h-BN (+3% strain applied along the [0001] axis) was studied in GLLB-SC (remark: doubtful), where its direction-averaged hole mass mh (harmonic mean) equals 1.016 m₀.

Within DFT-HSE06, TaFeBa2O6 (P4/mmm) is found to have a largest local spin magnetic moment μ_spin of 4.236 μ_B.

rock-salt CdTe (Fm-3m) was studied in rev-vdW-DF2 (remark: doubtful), where its cell volume per atom equals 28.0 Å3/atom. Experimentally, CdTe (F-43m) has a volume of 34.01 Å³/atom (diffraction).

Ga2Pt3Ti3B (Amm2) was studied in DFT-PBEsol, where its heat of formation equals -0.60 eV per atom.